First-principles data

[Boltzmann equation in r2SCAN+rVV10] orthorhombic PbSnS2 (Pmc21): relative coherence contribution to the lattice thermal conductivity at room temperature (BTE, r2SCAN) = 7.31 %, max/min LTC anisotropy at room temperature (DFT-r2SCAN + BTE) = 2.21, lattice thermal conductivity along the least conductive direction at room temperature (BTE, r2SCAN) = 1.03 W/mK, ⟨Γ/ω⟩ (phonon BTE, r2SCAN, 300 K) = 3.22 %, lattice thermal conductivity (κxx + κyy + κzz)/3 at room temperature (r2SCAN, BTE) = 1.60 W/mK; vs experimental value: PbSnS2 (alloy, Pnma): thermal conductivity = 0.4 W/(m K) (95% dense, 295 K, laser flash)
[r²SCAN] rhombohedral Ag3Al (R3): formation energy per atom = -0.06 eV/atom
[r²SCAN] trigonal Ca6N3I2Br (P-3m1): formation energy per atom = -1.46 eV/atom
[r2SCANh] ilmenite silver antimonate: high-frequency dielectric constant ε∞ = 3.99, frequency of the lowest Γ-point optical mode = 75 cm-1, highest Γ-point phonon frequency including LO–TO splitting = 678 cm-1
[r²SCAN] Cs2SnF6 (P-3m1), (0001) surface: surface energy γ = 0.14 J/m²
[Boltzmann equation in r2SCAN] monoclinic Ba4Ga2O7 (P21/c): average frequency-normalised phonon broadening at room temperature at the r2SCAN level = 10.3 %
[HSE06] YCoO3 (Pnma): frequency of the highest optical mode at Γ calculated with the HSE06 hybrid functional, neglecting LO–TO splitting = 704 cm-1, dS/dΩ of the strongest Raman line with ω > 50 cm⁻¹ (HSE06) = 83.1 10⁻⁹ per cm and steradian, HSE06 differential Raman cross section per unit volume summed over all non-LO lines above 50 cm⁻¹ = 285.3 10⁻⁹ per cm and steradian, area of the most intense Raman band as a percentage of the total spectral area (HSE06) = 29 %
[PBEsol] tetragonal La4SnBi2 (I-42d), (301) face: surface energy γ = 0.88 J/m²
[r²SCAN] rhombohedral LiZnF3 (R3c): V/N = 10.2 Å^3/atom
[r²SCAN] rhombohedral NaSr7Ru2O12 (R32): maximum local magnetic moment = 1.34 μB, saturation magnetization = 0.00 T, abs(P(EF)) = 0.00 %, FM stabilisation energy against the most favourable competing order = -7 meV per magnetic atom
[HSE06] hexagonal BaZn(BO3)F (P-6): theoretical smallest direct gap = 6.10 eV, theoretical E_gap with SO coupling = 5.46 eV; vs experimental value: optical gap = 5.56 eV (UV cut-off)
[r2SCAN+rVV10] tetragonal LiAcBi (P4/nmm): K0 = 41 GPa